DFT results

At the r2SCAN level, Ga2GeO5 in C2/c shows a volume per atom of 11.0 Å³/atom. At the PBEsol level, CoVO4 in C2/m shows a volume per atom of 10.4 Å³/atom. At the HSE06 level, CsBeBr3 in Cmc21 shows a volume per atom of 36.4 Å³/atom. According to r²SCAN+rVV10, nickelous chloride in P63mc has a volume per atom of 19.6 Å³/atom. In experiments on NiCl2 (R-3m), the volume is 20.31 Å³/atom (diffraction). According to SevenNet-0 (machine-learned potential), Nd2Bi3SbO8I2 in I4mm has a volume per atom of 19.4 Å³/atom. According to SevenNet-l3i5 (machine-learned potential), YFePdSi2 in I-4m2 has a volume per atom of 16.0 Å³/atom. At the r²SCAN-L level, La8As5S3 in R-3m shows a volume per atom of 27.9 Å³/atom. At the PBEsol level, MnFe2PtCo2 in P2/m shows a volume per atom of 12.1 Å³/atom. According to vdW-DF3-opt1, Cs4BeAs2 in R-3m has a volume per atom of 40.8 Å³/atom. According to r²SCAN-L, Cr4BC in I422 has a volume per atom of 9.0 Å³/atom. At the PET-OMAD-S (machine-learned potential) level, SrLaAg2Ge2 in P-3m1 (remark: doubtful: it relaxed to a cell whose proportions differ from the given one's by over 8%) shows a volume per atom of 23.7 Å³/atom. According to PBEsol, LaRhGe in P63/mmc has a volume per atom of 21.6 Å³/atom.